First-principles data

Crystal & Symmetry & Case & Theory & Remark & Result & experimental value \\
\hline
Ta4CN3 & P-6m2 & - & MS-B86bl & - & average DOS within approximately ±0.4 eV of the Fermi level 0.349 states/eV per atom & - \\
La9Ga4(1 0 1) surface & I4/m & 4.7 Å thick film & r2SCAN meta-GGA & - & average DOS within approximately ±0.2 eV of the Fermi level 1.542 states/eV per atom & - \\
Hf2Zr3S7Se3 & - & titanium-for-hafnium substitution (next to 2 S and 4 Se) in a sheet, on 1 of 4 sublattice sites & TASK & - & ionization potential 6.36 eV & - \\
Nb14MoRh & P4/mmm & Zr substituting for Nb (site 1 of 5), 1 in 28 & HSE06 hybrid DFT & - & average DOS within approximately ±0.4 eV of the Fermi level 0.883 states/eV per atom & - \\
Nb3Mo3CN5 & P3m1 & neutral Nb vacancy (site 3 of 3), 48-atom cell & DFT (PBEsol) & - & average DOS within approximately ±0.4 eV of the Fermi level 0.447 states/eV per atom & - \\
rhombohedral BiFeO3 & R3c & Te substituting for Bi, 1 in 6 & MS0 & doubtful: it includes the strain energy of another functional's geometry & substitutional energy 1.29 eV & - \\
lanthanum fluoride sulfide (LaSF) & P63/mmc & neutral sulfur self-interstitial, 24-atom supercell, referenced to the pure elements & WC & - & formation enthalpy 1.73 eV & - \\
CdZnSe2 & Pmn21 & - & DD-r2SCANH & - & calculated largest eigenvalue gap in the neighborhood of the Fermi level 2.012 eV; calculated gap between the highest occupied and lowest unoccupied levels 2.012 eV & CdZnSe2 (alloy, F-43m): band gap = 2.1 eV (experimental value quoted from Adachi's 2009 compilation) \\
Mg2CuInS4(1 0 0) surface & I-42m & 5.6 Å thick film & DFT (PBEsol) & - & CBM depth below vacuum 3.87 eV & - \\
Cu2SiSe3(1 0 0) surface & Cmc21 & 5.7 Å thick film & vdW-DF3-opt1 & - & ionization potential 5.14 eV & - \\
Ta4Ru(1 1 0) surface & I4/m & 15.3 Å thick film & PET-OMAD-S (machine-learned potential) & - & surface formation energy 3.14 J m-2 & - \\
LaCN2F & P21/m & - & optPBE-vdW & - & VRH shear modulus G 36.77 GPa; Hill-averaged Young's modulus 96.72 GPa; Voigt-Reuss-Hill Poisson ratio ν_VRH 0.315; longitudinal sound speed in the polycrystalline material 5.330 km s⁻¹; speed of sound (shear waves, polycrystal) 2.768 km s⁻¹; θ_D from the mean sound velocity 385.4 K & - \\
NiTl2PbO6 & C2 & neutral Tl vacancy, 30-atom cell, from the pure elements & r2SCAN meta-GGA & - & formation enthalpy 3.69 eV & - \\
Sc5AsTe5 & C2/m & (100) surface, 12.0 Å film & SOGGA & - & average DOS within approximately ±0.2 eV of the Fermi level 0.629 states/eV per atom & - \\
Co7Ga & Fm-3m & neutral cobalt-site vacancy (next to 12 Co), 32-atom supercell & r2SCAN meta-GGA & doubtful & net spin magnetization integrated over the cell 46.28 μ_B & - \\
Rb5Cl4I(1 0 0) surface & C2/m & 13.7 Å thick film & HSE12 & - & ionization potential 5.25 eV & - \\
TaNbPd & P4/nmm & neutral niobium-site vacancy, 24-atom supercell & r2SCAN meta-GGA & - & average DOS within approximately ±0.4 eV of the Fermi level 0.728 states/eV per atom & - \\
Sr3ZrFe2O9 & P-3m1 & - & WC & - & average DOS within approximately ±0.4 eV of the Fermi level 0.249 states/eV per atom; DOS spin polarization near E_F -16.31 %; highest spin moment of any atom 2.846 μ_B & - \\
In2S2Se & R-3m & ultrathin sheet, layer count 2 & rVV10 & doubtful: the cells may differ in a second way, such as a distortion that only some of them made, so their differences needn't come from the stated change & cleavage energy 0.30 J m-2 & - \\
MgYGaS4 & Imma & neutral Mg-on-Ga antisite, 28-atom cell & vdW-DF2 & - & optical reflectivity at a wavelength of 589 nm 19.20 %; optical constant n at 589 nm 2.557; k (589 nm) 0.078; optical constant n at 193 nm 2.515; k (193 nm) 1.648 & - \\
Sc4ZrRu5(1 1 0) surface & P4/mmm & 6.8 Å thick film & DFT-LDA & doubtful: it includes the strain energy of another functional's geometry & surface formation energy 2.49 J m-2 & - \\
Cs2HOCl(0 1 0) surface & P21/m & 9.3 Å thick film & revTPSS & - & ionization potential 4.67 eV & - \\
calcium nitride hydride (Ca2NH) & Fd-3m & (0 0 1) surface, 12.5 Å thick film & r2SCAN meta-GGA & - & calculated smallest direct gap 1.838 eV & - \\
Pb7S2Se2Te3 & C2/m & neutral lead-site vacancy (site 4 of 4), 42-atom supercell & r2SCAN meta-GGA & - & mean outward relaxation of the nearest neighbours around the defect 0.192 Å; maximum host-atom displacement Δr_max 0.207 Å & - \\